{"formula": "Fe3Ni3Pd2", "sg": "Cmmm", "xc": "WC", "calculated band gap [eV]": 0.00}
{"formula": "ordered Si0.5Sn0.5(10-10) surface", "sg": "#164", "case": "7.3 Å film with H-terminated surfaces", "xc": "HSE06", "calculated band gap [eV]": 1.59}
{"formula": "CsVI3(10-10) surface", "sg": "#194", "case": "slab thickness = 20.7 Å", "xc": "PBEsol", "remark": "not the ground state", "calculated band gap [eV]": 0.35}
{"formula": "Cs2AgFeCl6", "sg": "Fm-3m", "case": "(110) surface, 14.3 Å film", "xc": "HSEsol", "remark": "not the ground state", "calculated band gap [eV]": 2.02, "experiment": "bulk Cs2AgFeCl6 (cubic double perovskite, Fm-3m): band gap 1.6 eV (UV-Vis diffuse reflectance)"}